DFT results

monoclinic Ge2Si3O10 [C2, #5] by rigid-ion Morse (force field) (remark: without LO-TO splitting) -> maximum zone-center phonon frequency (no LO-TO splitting) 1039 cm⁻¹
tetragonal Zn5Se2Te3 [I-4m2, #119] by PET-OMat-S+D3(BJ) (machine-learned potential) (remark: without LO-TO splitting) -> maximum zone-center phonon frequency (no LO-TO splitting) 222 cm⁻¹
tetragonal SrBaLi2Cl6 [P4/mmm, #123] by PET-MAD-S 1.6 (machine-learned potential) (remark: without LO-TO splitting) -> maximum zone-center phonon frequency (no LO-TO splitting) 372 cm⁻¹
orthorhombic WTi [Cmmm, #65], +2.4% shear, axes [010] and [100] by EAM (force field) (remark: without LO-TO splitting) -> maximum zone-center phonon frequency (no LO-TO splitting) 285 cm⁻¹
cubic CaSi2 [P4132, #213] by PET-OMat-S (machine-learned potential) (remark: without LO-TO splitting) -> maximum zone-center phonon frequency (no LO-TO splitting) 439 cm⁻¹; vs measured: CaSi2 (layered Zintl phase, R-3m): highest zone-centre phonon 415 cm⁻¹ (powder, Raman spectroscopy)
GaAl2AsSb2 [Imm2], at 6 GPa by PBEsol (remark: without LO-TO splitting) -> maximum zone-center phonon frequency (no LO-TO splitting) 389 cm⁻¹
monoclinic Ni3Fe2Mn [C2/m, #12] by PET-OMat-S (machine-learned potential) (remark: without LO-TO splitting) -> maximum zone-center phonon frequency (no LO-TO splitting) 275 cm⁻¹
monoclinic Ni3PtGeSi3 [Pm, #6] by MACE-MPA-0 (machine-learned potential) (remark: without LO-TO splitting) -> maximum zone-center phonon frequency (no LO-TO splitting) 380 cm⁻¹
orthorhombic TaHfSi2 [Pmmm, #47] by PET-MAD-S 1.6 (machine-learned potential) (remark: without LO-TO splitting) -> maximum zone-center phonon frequency (no LO-TO splitting) 372 cm⁻¹
cubic YbS [Fm-3m, #225], using the YbSe cell parameters by r2SCAN (remark: without LO-TO splitting) -> maximum zone-center phonon frequency (no LO-TO splitting) 162 cm⁻¹; vs measured: unstrained YbS (Fm-3m): zone-centre TO phonon 203 cm⁻¹ (77 K, IR)
IrCoSi4 [R-3m] by PET-OMat-S (machine-learned potential) (remark: without LO-TO splitting) -> maximum zone-center phonon frequency (no LO-TO splitting) 345 cm⁻¹
cubic ReTiSr2O6 [Fm-3m, #225] by MACE-MPA-0 (machine-learned potential) (remark: without LO-TO splitting) -> maximum zone-center phonon frequency (no LO-TO splitting) 731 cm⁻¹